rVV10 predicts that ordered ZrS1.5Se0.5 (Pm) (remark: without LO-TO splitting) has a top zone-centre optical mode of 308 cm⁻¹.

Experimentally, unstrained Mg2GeO4 (Fd-3m) has a highest zone-centre phonon of 777 cm⁻¹ (powder, Raman). DFT-r2SCAN predicts that spinel magnesium orthogermanate (-3% strain applied along the [001] axis) (remark: without LO-TO splitting) has a top zone-centre optical mode of 783 cm⁻¹.

EAM (force field) predicts that PtAu3 (C2/m) (-2.4% biaxial strain parallel to (001)) (remark: without LO-TO splitting) has a top zone-centre optical mode of 142 cm⁻¹.

PET-MAD-S 1.6 (machine-learned potential) gives Cu2ZnSiS2Te2 (C2) (-1.5% biaxial strain in the (001) plane) (remark: without LO-TO splitting) a top zone-centre optical mode of 457 cm⁻¹.